Simulation summary

the N2SiZn(11-20) surface (#156) (9.1 Å thick layer) was studied in optB88-vdW, where its calculated lowest direct bandgap equals 1.013 eV.

In the lab, undoped GaN (hexagonal, P63mc) shows a band gap of 3.5 eV (0 K). A B substitutional on Ga in wurtzite GaN (#186) (substituted fraction x = 1/18) was studied in WC, where its calculated largest energy gap near the Fermi level equals 2.088 eV and its calculated highest occupied to lowest unoccupied eigenvalue gap equals 2.088 eV.

Within DFT-LDA, Pt2S3Se5Sn2 (#6) is found to have a calculated E_gap of 0.4 eV.

As measured, MoTe2 (P63/mmc) has an ionisation energy of 4.9 eV ((0001) face, photoemission). A freestanding sheet of 2H-MoTe2 (#194) (2-layer) was studied in rev-vdW-DF2, where its ionization potential equals 5.0 eV.

the Cd3Mg2Te5(11-20) surface (#160) (9.2 Å thick layer) was studied in GGA-PBEsol, where its ionization potential equals 5.5 eV.

Within HSE06@PBE, the O4SiSn(010) surface (#65) (13.0 Å thick layer) is found to have an EA of 5.6 eV.

A neutral O interstitial defect in Se (#152) (supercell size: 27 atoms, reference: pure elements) was studied in PBE+D3(BJ), where its formation energy equals 0.2 eV.

Sb6Te5Se (P3m1) was studied in r2SCAN+D3(BJ) (remark: doubtful: it includes the strain energy of another functional's geometry), where its formation energy from the elements equals -0.1 eV atom⁻¹.

Experimentally, AgCl (Fm-3m) has an electron affinity of 3 eV. The (001) surface of rock-salt AgCl (Fm-3m) (8.4 Å film) was studied in GGA-PBE, where its EA equals 4.4 eV.

Within GGA-PBE, AgBr2Cu (#156) is found to have a lowest optical phonon frequency at Γ (imaginary shown as negative) of 24.92 cm-1.

In the lab, the (110) surface of GaP (F-43m) shows an ionisation energy of 6.01 eV ((110) face). the zincblende GaP(110) surface (13.5 Å thick layer) was studied in r²SCAN, where its ionization potential equals 5.6 eV.

A neutral Sn-on-Ge antisite defect (site 2 of 3) in Ge7Sn (#121) (32-atom simulation cell) was studied in revPBE, where its calculated highest occupied to lowest unoccupied eigenvalue gap equals 0.000 eV.